Simulation summary

In3GaTe4 [I-42m], Ge substituting for Ga, 1 in 4 by SevenNet-l3i5 (machine-learned potential) => substitution energy E_sub 0.82 eV
TiHfGeSi3(100) slab [C2, #5], 4.3 Å film by GGA-PBEsol => density of states within about 0.2 eV of the Fermi energy 0.627 states/eV per atom
Sn2Si4C3Ge3 [Pmm2], neutral Si vacancy (next to 4 C), 24-atom cell, from the pure elements by GGA-PBEsol (remark: doubtful: the cell, or its vacuum, may be too small for this result) => formation energy 4.15 eV
Pt3TiSSe7 [Pm, #6], substitutional tellurium impurity at the selenium site (site 2 of 7), 1 in 14 by GFN1-xTB (tight binding) => density of states within about 0.4 eV of the Fermi energy 0.415 states/eV per atom
YSc3InN5 [I4mm] by PET-OMat-S+D3(BJ) (machine-learned potential) => enthalpy of formation -1.58 eV/atom
AuCuSnBi [P3m1], (11-20) surface, 4.4 Å film by GGA-PBE => nearest-neighbor distance averaged over all atoms 2.619 Å, separation of the film's two opposite outermost atomic planes 2.663 Å, closest atom–atom distance 2.585 Å
alpha-gallium oxide [R-3c, #167], neutral gallium vacancy, 40-atom cell by GGA-PBEsol => net spin magnetisation per cell 3 μB, highest spin magnetic moment among all atomic sites 0.386 μB
MoWSe4 [Pmmn, #59], freestanding sheet, 1 layer by PBE+D3(BJ) => nearest-neighbor distance averaged over all atoms 2.534 Å, distance between the outermost atomic planes 3.363 Å, unit-cell edge length a 3.286 Å, lattice parameter b 5.692 Å
GaInAsSb(11-20) slab [R3m, #160], 6.6 Å film by LDA => ionization potential (IP) 4.91 eV
NbZrC2 [R-3m, #166], neutral carbon interstitial, 28-atom cell, from the pure elements by LDA (remark: doubtful: it includes the strain energy of another functional's geometry) => formation energy 3.74 eV
SnSiO4 [Cmmm], (010) surface, 13.0 Å film by HSE06@PBE => calculated bandgap energy 3.08 eV
sinoite (disilicon dinitride oxide), substitutional boron impurity at the silicon site, 1 in 12 by GGA-PBEsol (remark: doubtful) => net spin magnetisation per cell 0.999 μB
NaCl-type yttrium antimonide, neutral antimony vacancy, 32-atom cell, Y-rich by PET-OMAD-S (machine-learned potential) => formation energy 0.82 eV
VHfSi(100) slab [P4/nmm, #129], 3.6 Å film by LDA => calculated bandgap energy 0.00 eV
YAlO3 [R32], Zn substituting for Al, 1 in 8 by r²SCAN => net spin magnetisation per cell 1 μB, highest spin magnetic moment among all atomic sites 0.104 μB
K2PtCl4 (potassium tetrachloroplatinate) [P4/mmm, #123], substitutional selenium impurity at the chlorine site, 1 in 16 by HSE (remark: doubtful) => calculated widest gap in the density of states around E_F 1.478 eV
Pb2SSe [P4mm], (110) surface, 15.3 Å film by HSE06@PBE => EA 3.58 eV
Pb7La3(100) slab [Cmmm, #65], 9.5 Å film by r²SCAN => work function φ 3.49 eV
rutile vanadium dioxide(100) slab, 4.6 Å film by GGA-PBEsol (remark: doubtful) => density of states within about 0.2 eV of the Fermi energy 0.973 states/eV per atom
Sn2TiSe6 [P-3m1, #164], neutral tin antisite on the titanium site, 36-atom cell by PBE+D3(BJ) => average displacement of first-nearest-neighbor atoms away from the defect site 0.129 Å, max. displacement of host atoms 0.133 Å
RhCo [R-3m], (11-20) surface, 5.3 Å film by GGA-PBE => nearest-neighbor distance averaged over all atoms 2.482 Å, separation of the film's two opposite outermost atomic planes 3.912 Å, closest atom–atom distance 2.439 Å
NbLaBa2O6 [C2/m, #12] by GGA-PBEsol => unit-cell edge length a 10.46 Å, lattice parameter b 6.048 Å, lattice parameter c 6.141 Å, volumetric mass density 6.295 g cm⁻³, nearest-neighbor distance averaged over all atoms 2.171 Å, lattice angle β of the conventional cell 125.1 deg
Zn4HgSe2STe2 [R3m, #160] by GGA-PBEsol (remark: doubtful: the cell and its end members may not have kept one structure) => mixing energy relative to HgZn4Se3Te2 and HgZn4S3Te2 in the R3m structure 3.541 meV/atom
4H-tin disulfide [P63mc, #186], freestanding sheet, 2 layers by PBE+D3(BJ) => calculated bandgap energy 1.46 eV [experiment: bulk SnS2 (4-layer polytype, P63mc): band gap = 2.22 eV (optical absorption)]
FeZrRbAs2(100) slab [I-4m2, #119], 6.3 Å film by GGA-PBEsol => magnetization M 0.47 μ_B/atom
KCl (potassium chloride), (001) face, 9.4 Å film by r²SCAN => calculated lowest direct bandgap 5.799 eV [experiment: bulk KCl (Fm-3m): band gap = 8.7 eV]
Al7P2As5 [R3m, #160], substitutional germanium impurity at the arsenic site (site 4 of 5), 1 in 15 by PET-OMat-S (machine-learned potential) => substitution energy E_sub 1.79 eV
B2CTe [P3m1] by rev-vdW-DF2 => volume per atom 12.8 Å³ per atom
WSBr [F-43m, #216], substitutional rhenium impurity at the tungsten site, 1 in 8 by HSE (remark: doubtful) => net spin magnetisation per cell 0.000 μB, highest spin magnetic moment among all atomic sites 0.000 μB
Pd2Pt [P-3m1, #164] by r2SCAN+SOC (remark: doubtful) => density of states within about 0.4 eV of the Fermi energy 1.432 states/eV per atom
GeBi2Te4 [R-3m, #166], freestanding sheet, 2 layers by PW91 => ionization potential (IP) 4.19 eV
Ti2CN(10-10) slab [R-3m, #166], 3.5 Å film by GGA-PBEsol => nearest-neighbor distance averaged over all atoms 1.982 Å, separation of the film's two opposite outermost atomic planes 2.126 Å, closest atom–atom distance 1.950 Å